First-principles data

disilicon dinitride oxide (Si₂N₂O) (Cmc2₁), -1% biaxial strain in the (001) plane by r²SCAN -> calculated direct band gap 5.868 eV
Ag₂In₂SeTe₃ (C2) by r²SCAN -> calculated direct band gap 0.490 eV
zinc-blende gallium nitride by PBEsol+D3(BJ) -> calculated direct band gap 1.744 eV [measured: band gap 3.3 eV (zincblende, 0 K, direct)]
Zn₂SSe (P3m1), -1.5% uniaxial strain along [11-20] by HSE06@PBE -> calculated direct band gap 2.417 eV
delafossite silver indium oxide by LDA -> calculated direct band gap 1.142 eV [measured: smallest direct gap 3.0 eV (3-layer polytype, powder, diffuse reflectance)]
potassium lutetium sulfide (KLuS₂) (R-3m) by revPBE -> calculated direct band gap 3.299 eV
HfZrGeSiO8 (I-4), -1.6% uniaxial strain along [001] by PBE -> calculated direct band gap 4.253 eV
WMoSTe₃ (P3m1) by LDA -> calculated direct band gap 0.454 eV
Na₂HgO₂ (I4/mmm) by GW (G₀W₀@PBEsol) -> calculated direct band gap 3.628 eV
SrPbSn₂O₆ (I-42m) by PBEsol -> calculated direct band gap 2.001 eV
Sc₂TaNbO₈ (Immm) by r2SCAN+rVV10 -> calculated direct band gap 2.710 eV
loellingite iron diarsenide by PBEsol -> calculated direct band gap 0.439 eV